Crystal; Symmetry; System; Method; Remark; Mean atomic volume [A^3/atom]; observed
SnCuO2; P4/nmm; -; DFT-LDA; -; 13.4; -
HfSi; Cmmm, No. 65; -; PET-OMat-S (machine-learned potential); doubtful: it relaxed to a cell whose proportions differ from the given one's by over 8%; 17.8; HfSi (Pnma): volume 16.97 Å³/atom (diffraction)
In5P2As3; Imm2, No. 44; +0.75% biaxial strain parallel to (010); GGA-PBEsol; -; 27.2; -
HfZrTi2Si4; Pm, No. 6; -; PET-OMAD-S (machine-learned potential); -; 15.8; -
Cd4S3Se; P3m1, No. 156; -; GGA-PBEsol; -; 25.6; -
Ni; Fm-3m, No. 225; -; CHGNet 0.3.0 (machine-learned potential); -; 10.8; volume 10.94 Å³/atom (293 K, diffraction)
scheelite-type HfSiO4; I41/a, No. 88; -; GGA-PBE; -; 9.8; HfSiO4 (I41/amd): volume 10.73 Å³/atom (diffraction)
TiO2; Pnma, No. 62; -1% biaxial strain parallel to (010); GGA-PBE; -; 16.8; unstrained TiO2 (P42/mnm): volume 10.39 Å³/atom (diffraction)
O1-NiO2; -; -0.75% biaxial strain parallel to (0001); PET-OMAD-S+D3(BJ) (machine-learned potential); -; 9.7; -
Mg2HfNbO6; P4/mmm, No. 123; -; GGA-PBEsol; -; 12.9; -
CsNaAu2; P4/mmm, No. 123; -; PET-OMat-S (machine-learned potential); -; 31.1; -
Ta; Im-3m, No. 229; P = 2 GPa; EAM (force field); -; 17.8; Ta (Im-3m) at ambient pressure: volume 18.06 Å³/atom (diffraction)
MnFePdNi9; Amm2, No. 38; -; PET-OMat-S (machine-learned potential); -; 11.4; -
SnSi3; P-4m2, No. 115; uniaxial strain ∥ [110]: +2.25%; revPBE; -; 24.5; -
NbV2W3; Cmmm, No. 65; -; DFT-LDA; -; 14.8; -
Pd; Fm-3m; -; revTPSS; -; 14.6; volume 14.75 Å³/atom (diffraction)